Simulation summary

| Compound | Symmetry | System | Functional | Remark | Result | measured |
|---|---|---|---|---|---|---|
| HfTi₂SiO₈ | Pmmm | - | PBEsol | - | ρ 5.706 g/cc; ⟨d_NN⟩ 1.908 Å; a-axis length 2.958 Å; cell parameter along the b axis 6.483 Å; cell parameter along the c axis 6.530 Å; avg. NN distance at the Si site (6 neighbors) 1.893 Å | - |
| Ba₂TiMnO₆ | P4/mmm | - | PBE | not the ground state | ρ 6.266 g/cc; ⟨d_NN⟩ 2.136 Å; a-axis length 5.600 Å; cell parameter along the c axis 4.001 Å; avg. NN distance at the Ti site (6 neighbors) 2.005 Å | - |
| cubic BaZrO3 | Pm-3m | started as R3m | PBEsol | - | ρ 6.285 g/cc; ⟨d_NN⟩ 2.263 Å; a-axis length 4.181 Å; shortest Zr nearest-neighbor distance 2.090 Å | density = 6.26 g/cm³ (cubic, theoretical (X-ray) density), a = 4.193 Å (cubic perovskite) |
| stannic sulfide | Ibam | - | r2SCAN+D3(BJ) | - | ρ 3.470 g/cc; ⟨d_NN⟩ 2.417 Å; a-axis length 6.280 Å; cell parameter along the b axis 8.646 Å; cell parameter along the c axis 6.446 Å; avg. NN distance at the Sn site (4 neighbors) 2.417 Å | SnS2 (berndtite, P-3m1): density = 4.5 g/cm³ (synthetic) |
| NiCu | P6̄m2 | - | PBEsol | - | ρ 9.396 g/cc; ⟨d_NN⟩ 2.468 Å; a-axis length 2.468 Å; cell parameter along the c axis 4.097 Å; shortest Ni nearest-neighbor distance 2.468 Å | - |
| HfSnO₄ | Pnc2 | - | PBEsol | - | ρ 8.332 g/cc; ⟨d_NN⟩ 2.030 Å; a-axis length 5.207 Å; cell parameter along the b axis 4.860 Å; cell parameter along the c axis 5.689 Å; avg. NN distance at the Sn site (5 neighbors) 2.068 Å | - |
| CdGe2Br6 | P-3m1 | - | rVV10 | - | ρ 4.558 g/cc; ⟨d_NN⟩ 2.851 Å; a-axis length 4.054 Å; cell parameter along the c axis 18.87 Å; avg. NN distance at the Br site (3 neighbors) 2.851 Å | - |
| CuAu-ordered GaP₀.₅As₀.₅ | - | - | PBE | - | ρ 4.580 g/cc; ⟨d_NN⟩ 2.421 Å; a-axis length 3.976 Å; cell parameter along the c axis 5.628 Å; avg. NN distance at the Ga site (4 neighbors) 2.436 Å | - |
| ScBi₃O₆ | R3 | - | PBE | - | ρ 8.120 g/cc; ⟨d_NN⟩ 2.209 Å; a-axis length 6.012 Å; cell parameter along the c axis 15.05 Å; avg. NN distance at the Bi site (6 neighbors) 2.413 Å | - |
| Ga2O3 | Pbcn | - | r2SCAN | - | ρ 6.586 g/cc; ⟨d_NN⟩ 1.941 Å; a-axis length 7.363 Å; cell parameter along the b axis 5.011 Å; cell parameter along the c axis 5.124 Å; avg. NN distance at the Ga site (6 neighbors) 2.012 Å | Ga2O3 (α, R-3c): density = 6.44 g/cm³ (X-ray density) |
| TeMoO₆ | P4mm | - | PBE | - | ρ 4.733 g/cc; ⟨d_NN⟩ 1.862 Å; a-axis length 5.370 Å; avg. NN distance at the Te site (5 neighbors) 1.919 Å | - |
| HfGe₃O₈ | Pmmm | - | PBE | - | ρ 6.854 g/cc; ⟨d_NN⟩ 1.931 Å; a-axis length 2.993 Å; cell parameter along the b axis 6.484 Å; cell parameter along the c axis 6.546 Å; avg. NN distance at the Ge site (6 neighbors) 1.948 Å | - |
| HfCrNO | R3m | - | PBEsol | - | ρ 10.60 g/cc; ⟨d_NN⟩ 2.077 Å; a-axis length 3.108 Å; cell parameter along the c axis 14.63 Å; avg. NN distance at the Cr site (6 neighbors) 2.169 Å | - |
| TiAg | Pm-3m | - | PBEsol | - | ρ 7.668 g/cc; ⟨d_NN⟩ 2.798 Å; a-axis length 3.231 Å; avg. NN distance at the Ti site (8 neighbors) 2.798 Å | - |
| Li2NiO2 | Immm | - | r2SCAN | - | ρ 3.774 g/cc; ⟨d_NN⟩ 1.900 Å; a-axis length 2.763 Å; cell parameter along the b axis 3.765 Å; cell parameter along the c axis 8.846 Å; avg. NN distance at the Ni site (4 neighbors) 1.870 Å | a = 2.779, b = 3.743, c = 9.026 Å (diffraction, on the paper's own axes) |
| InGaTe₃ | R32 | - | PBEsol | - | ρ 6.367 g/cc; ⟨d_NN⟩ 2.831 Å; a-axis length 7.253 Å; cell parameter along the c axis 19.49 Å; avg. NN distance at the Te site (4 neighbors) 2.899 Å | - |
| MgZnGa₄O₈ | F4̄3m | -2.4% biaxial strain in the (110) plane | PBE | - | ρ 5.611 g/cc; ⟨d_NN⟩ 1.977 Å; shortest Mg–neighbor distance in the first coordination shell 1.957 Å; longest Mg bond length in the first coordination shell 1.980 Å; ε_⊥ (normal to the (110) plane) 1.905 % | - |
| CdBe₄S₃Se₂ | R3m | - | r2SCAN | - | ρ 3.808 g/cc; ⟨d_NN⟩ 2.186 Å; a-axis length 3.643 Å; cell parameter along the c axis 45.81 Å; avg. NN distance at the Be site (4 neighbors) 2.206 Å | - |
| B2 NiZn | - | - | PBEsol | - | ρ 8.966 g/cc; ⟨d_NN⟩ 2.462 Å; a-axis length 2.843 Å; avg. NN distance at the Ni site (8 neighbors) 2.462 Å | a = 2.91 Å (CsCl type) |
| copper | - | +2% biaxial strain in the (001) plane | PBEsol | - | ρ 9.260 g/cc; ⟨d_NN⟩ 2.507 Å; shortest Cu–neighbor distance in the first coordination shell 2.507 Å; longest Cu bond length in the first coordination shell 2.566 Å | unstrained Cu (fcc, Fm-3m): density = 8.9 g/cm³ |
| Hg2STe | P3m1 | - | PBEsol | - | ρ 7.781 g/cc; ⟨d_NN⟩ 2.633 Å; a-axis length 4.383 Å; cell parameter along the c axis 21.58 Å; avg. NN distance at the Hg site (4 neighbors) 2.694 Å | - |
| Pb₄Sn₃Se₇ | R3m | - | LDA | - | ρ 7.706 g/cc; ⟨d_NN⟩ 2.979 Å; a-axis length 4.228 Å; cell parameter along the c axis 72.55 Å | - |
| InB5N3P3 | P3m1 | - | rev-vdW-DF2 | - | ρ 3.586 g/cc; ⟨d_NN⟩ 1.796 Å; a-axis length 3.021 Å; cell parameter along the c axis 17.80 Å; avg. NN distance at the In site (3 neighbors) 2.160 Å | - |
| MoCoNi | I4mm | - | PBE | - | ρ 9.538 g/cc; ⟨d_NN⟩ 2.531 Å; a-axis length 2.627 Å; cell parameter along the c axis 10.77 Å; avg. NN distance at the Mo site (12 neighbors) 2.629 Å | - |
| C40 NbSi2 | P6222 | - | LDA | - | ρ 5.803 g/cc; ⟨d_NN⟩ 2.562 Å; a-axis length 4.753 Å; cell parameter along the c axis 6.542 Å; avg. NN distance at the Nb site (10 neighbors) 2.683 Å | density = 5.7 g/cm³ (X-ray), a = 4.8, c = 6.6 Å (hexagonal) |
| ordered Na₁.₅Li₁.₅Bi | P3m1 | - | PBE | - | ρ 3.987 g/cc; ⟨d_NN⟩ 3.007 Å; a-axis length 5.168 Å; cell parameter along the c axis 9.144 Å; avg. NN distance at the Bi site (11 neighbors) 3.202 Å | - |
| Ta₂AuMg | Pmmm | - | PBE | - | ρ 13.45 g/cc; ⟨d_NN⟩ 2.810 Å; a-axis length 2.950 Å; cell parameter along the b axis 4.329 Å; cell parameter along the c axis 5.638 Å; avg. NN distance at the Mg site (12 neighbors) 2.942 Å | - |
| HfSnS₄ | Pc | - | PBE | - | ρ 5.526 g/cc; ⟨d_NN⟩ 2.566 Å; a-axis length 6.179 Å; cell parameter along the b axis 6.525 Å; cell parameter along the c axis 6.411 Å; angle β between the conventional lattice vectors a and c 98.44 ° | - |
| TaPtAs₂Cl₂ | Pm | - | PBE+D3(BJ) | - | ρ 7.984 g/cc; ⟨d_NN⟩ 2.491 Å; a-axis length 5.885 Å; cell parameter along the b axis 3.111 Å; cell parameter along the c axis 7.216 Å; angle β between the conventional lattice vectors a and c 110.0 ° | - |
| CaCu5-type LaCu₅ | - | - | PBEsol | - | ρ 8.315 g/cc; ⟨d_NN⟩ 2.578 Å; a-axis length 5.094 Å; cell parameter along the c axis 4.058 Å; average first-shell bond length around the Cu site 2.520 Å | a = 5.18, c = 4.13 Å (D2d) |
| ordered Ga₀.₆Al₀.₄N | I4̄m2 | - | PBE | - | ρ 4.892 g/cc; ⟨d_NN⟩ 1.937 Å; a-axis length 3.178 Å; cell parameter along the c axis 22.40 Å; avg. NN distance at the N site (4 neighbors) 1.944 Å | - |
| PtAu | P6̄m2 | - | PBEsol | - | ρ 20.33 g/cc; ⟨d_NN⟩ 2.778 Å; a-axis length 2.778 Å; cell parameter along the c axis 4.790 Å; shortest Au nearest-neighbor distance 2.778 Å | - |